We ran PBEsol on TiC in P-6m2 (constrained to the TiN lattice) (remark: without LO-TO splitting) and found that its ω_max(Γ) is 415 1/cm.
When Ca3PbS4 in P4/mmm (at a pressure of 4 GPa) is calculated with PBEsol, the mean atomic volume is 22 Å³ per atom.
When L12 NbRh3 (-3% (110) biaxial strain) is calculated with r²SCAN, the ρ is 12.00 g/cm³, the mean nearest-neighbor separation is 2.652 Å, the shortest Rh–X distance (X in the first shell) is 2.652 Å, the longest Rh–neighbour distance in the first coordination sphere is 2.794 Å and the lattice strain Δd/d0 of the (110) planes is 2.198 %.
We ran r²SCAN on YbWO4 in Cmmm and found that its Debye temperature (elastic) is 395.6 K.
When Mg3BN3 in P4/mmm is calculated with r2SCAN0, the calculated band gap Eg is 2.3 eV.
When Cu5Ag in P-6m2 is calculated with vdW-DF-cx, the E_f is 0.1 eV/atom.
We ran HSE06 on La2IrTe in R-3m and found that its lowest optical phonon frequency at Γ (imaginary shown as negative) is 74.95 1/cm.
When BaPt2As in I-42d (-3% uniaxial strain parallel to [110]) is calculated with LDA (remark: doubtful), the electronic DOS in a window of about ±0.2 eV centered on the Fermi energy is 0.273 states/eV per atom.
We ran r2SCAN+D4 on RbKH2Cl4 in I422 and found that its E_f is -1.5 eV/atom.
When SrNi2Si2 in I4/mmm (-3.6% biaxial strain in the (001) plane) is calculated with r²SCAN, the electronic DOS in a window of about ±0.2 eV centered on the Fermi energy is 0.556 states/eV per atom, the ΔE vs. the undeformed cell is 23.79 meV atom⁻¹ and the mean in-plane stress (negative in compression) is -6.016 GPa.
When La2Rh in Pnnm is calculated with r²SCAN, the bulk resistivity at room temperature is 102 micro-ohm cm.
We ran r²SCAN on Ba4SrAu2S7O in Cm (-1.5% (100) biaxial strain) and found that its calculated direct band gap is 0.531 eV.
We ran r²SCAN on Sc2AlTl in Fm-3m and found that its ρ is 6.267 g/cm³, its mean nearest-neighbor separation is 3.024 Å, its lattice parameter along the a axis is 6.983 Å and its average Tl-site bond length (8 nearest neighbors) is 3.024 Å.
We ran EAM (force field) on W2NiAl3 in R-3m (-1.5% uniaxial strain parallel to [0001]) (remark: doubtful: it relaxed to a cell whose proportions differ from the given one's by over 8%) and found that its lowest optical phonon frequency at Γ (imaginary shown as negative) is 62.60 1/cm.
We ran PBEsol on NbSi3C4 in P3m1 and found that its elastic stiffness c33 is 484.6 GPa, its elastic stiffness c44 is 49.38 GPa, its VRH Poisson's ratio is 0.291, its aggregate compressional wave velocity VP is 9.149 km/s, its polycrystalline shear wave velocity is 4.968 km/s and its Debye temperature (elastic) is 737.0 K.
When Al2AsSb in P3m1 is calculated with PET-MAD-S 1.6 (machine-learned potential), the GH is 32.34 GPa, the modulus of elasticity (Hill average) is 81.95 GPa, the elastic stiffness c11 is 103.0 GPa, the elastic stiffness c12 is 39.59 GPa, the elastic stiffness c13 is 28.82 GPa and the elastic stiffness c33 is 127.5 GPa.
We ran HSE12s on La2CSe in P63/mmc and found that its calculated band gap Eg is 0.5 eV.
When CrB-type NbB in Cmcm (+1.5% (010) biaxial strain) is calculated with PBEsol, the mean atomic volume is 11 Å³ per atom. Experiment gives unstrained NbB (Cmcm) a volume of 11.39 Å³/atom (diffraction).
We ran r2SCAN+SOC on InB3Sb4 in R3m (at a pressure of 10 GPa) and found that its electronic DOS in a window of about ±0.2 eV centered on the Fermi energy is 0.244 states/eV per atom.
We ran r2SCAN-L on Al2Ga2SbAs3 in Pmm2 (+1.5% (001) biaxial strain) and found that its calculated band gap Eg is 0.8 eV.
We ran PBEsol on Ti2ZnN MAX phase (+2% (0001) biaxial strain) (remark: without LO-TO splitting) and found that its ω_max(Γ) is 603 1/cm.
We ran r2SCAN+SOC on Ti3WRu4 in P4/mmm and found that its calculated band gap Eg is 0.0 eV.
When YPtP in P-6m2 is calculated with PBEsol, the bulk resistivity at room temperature is 30 micro-ohm cm.
When In2AlGaSe4 in Cm is calculated with AK13, the direction-averaged optical dielectric constant is 6.931 and the directionally averaged long-wavelength refractive index is 2.633.